TaNbCN (space group R3m), neutral point defect V(N), 28 atoms per supercell, pure elements as reference by SevenNet-0 (machine-learned potential) => formation energy 1.3 eV
InAl2As3 (space group P3m1), neutral point defect V(In), 24 atoms per supercell, pure elements as reference by DFT-LDA (remark: doubtful) => formation energy 2.9 eV
ZrTi2PdSi4 (space group Pm), point defect Co(Pd), 1-in-4 replacement by r2SCAN meta-GGA (remark: doubtful: it includes the strain energy of another functional's geometry) => substitution energy 0.4 eV
L10 IrV, (110) surface, 11.5 Å thin film by vdW-DF-cx => density of states within about 0.2 eV of the Fermi level 1.068 states/eV per atom
Si2GeN4 (space group P21/m), (010) surface, 7.4 Å thin film by DFT-LDA => electron affinity 5.1 eV
CaBr2, (001) film, about 11 Å thick by DFT-LDA => electron affinity 2.6 eV
molybdenum phosphide (space group P-6m2), (11-20) surface, 6.4 Å thin film by DFT-LDA => work function 4.8 eV
ordered Al0.5In0.25Ga0.25Te (space group I222) by PET-MAD-S 1.6 (machine-learned potential) (remark: doubtful: the cell and its end members may not have kept one structure) => energy of mixing from In3GaTe4 and Al3GaTe4 in the I-42m structure -59.30 meV/atom
magnesium silicon phosphide (space group Pna21), (010) surface, 12.1 Å thin film by GGA-PBE => calculated smallest direct gap 1.787 eV [measured: bulk MgSiP2 (chalcopyrite, I-42d): band gap 2.34 eV (UV-vis-NIR transmittance)]
WAlN2 (space group P3m1), (11-20) surface, 8.9 Å thin film by GGA-PBEsol => surface energy 1.5 J/m2
ThRh2 (space group P63/mmc), (10-10) surface, 4.0 Å thin film by MACE-MPA-0 (machine-learned potential) => surface energy 1.4 J/m2
TiGeSi2C2Sn2 (space group P3m1) by GGA-PBE => density 4.808 g/cm³, mean distance to the nearest neighbour 2.217 Å, lattice constant a 3.558 Å, lattice constant c 13.80 Å, mean distance from Ge to its 3 nearest neighbours 2.401 Å, mean distance from Ti to its 3 nearest neighbours 2.625 Å
YCN (space group C2/m), (010) surface, 9.3 Å thin film by GGA-PBEsol => surface energy 1.3 J/m2
Ti3Nb2N5 (space group C2/m), point defect S(N) (site 3 of 3), 1-in-15 replacement by GGA-PBEsol => lattice constant a 10.21 Å, lattice constant b 3.049 Å, lattice constant c 7.477 Å, mean distance from the doped site to its 6 nearest neighbours 2.382 Å, change in volume per atom 3.653 %
Pd2Ga (space group Pnma), (001) surface, 15.6 Å thin film by GGA-PBEsol => surface energy 1.7 J/m2
ordered SbSBr0.25I0.75 (space group Pm), neutral point defect V(S) (site 3 of 4), 24 atoms per supercell, pure elements as reference by PET-OMAD-S+D3(BJ) (machine-learned potential) => formation energy 1.8 eV
Ba2BiSbO4Cl2 (space group Amm2) by GGA-PBEsol => static dielectric constant 12
CoAl3 (space group Pm-3m) by GGA-PBEsol => density of states within about 0.4 eV of the Fermi level 0.398 states/eV per atom
PtNiSi (space group F-43m) by GGA-PBEsol => formation energy -0.6 eV/atom
Ga2AlP2As (space group P3m1), point defect Si(As), 1-in-4 replacement by PBEsol+D3 => calculated gap between filled and empty levels 0.000 eV
chromium(III) fluoride (space group R-3c) by PBE0 => calculated widest gap near the Fermi level 5.402 eV, calculated gap between filled and empty levels 5.402 eV, largest spin moment on one atom 2.868 μB [measured: ordered moment 3 μB (rhombohedral VF3 type, for Cr, neutron diffraction)]
Zr2TiN3 (space group P2/m), Nb substituting for Zr (site 2 of 3), 12.5% Nb by r2SCAN meta-GGA => density of states within about 0.4 eV of the Fermi level 0.387 states/eV per atom
AgPb (space group Pm-3m), (110) surface, 10.3 Å thin film by revPBE => density of states within about 0.2 eV of the Fermi level 0.512 states/eV per atom
CsPb2Br5 (space group I4/mcm), neutral Br vacancy (4-fold site), 32-atom cell, from the pure elements by DFT-LDA => formation energy 3.5 eV
LaSn2 (space group Cmmm) by GGA-PBEsol => density of states within about 0.2 eV of the Fermi level 0.513 states/eV per atom
IrCoCu2Al4 (space group Cmm2), neutral point defect V(Al) (site 3 of 3), simulation box of 32 atoms by r2SCAN meta-GGA => density of states within about 0.4 eV of the Fermi level 0.257 states/eV per atom
double perovskite Ba2CaIrO6, point defect Sb(Ir), 1-in-4 replacement by GGA-PBE (remark: not the ground state; doubtful) => density of states within about 0.4 eV of the Fermi level 0.293 states/eV per atom, net spin moment of the cell 7.928 μB, largest spin moment on one atom 1.322 μB
InGa3Al2P6 (space group C2) by r2SCAN meta-GGA => mean distance from Al to its 4 nearest neighbours 2.368 Å
In2AlN3 (space group Cmc21) by GGA-PBE => volume 14 Å³/atom
NaSn2As2 (space group R-3m), point defect Si(As), 1-in-14 replacement by GGA-PBE => substitution energy 1.4 eV
WSeTe (space group P63mc), sheet, 1 layer by r2SCAN+D3(BJ) => calculated band gap 1.5 eV
IrCoSi2 (space group P21), (001) surface, 13.9 Å thin film by GGA-PBE => mean distance to the nearest neighbour 2.364 Å, distance between the film's outermost nuclei 12.19 Å, shortest distance between two atoms 2.297 Å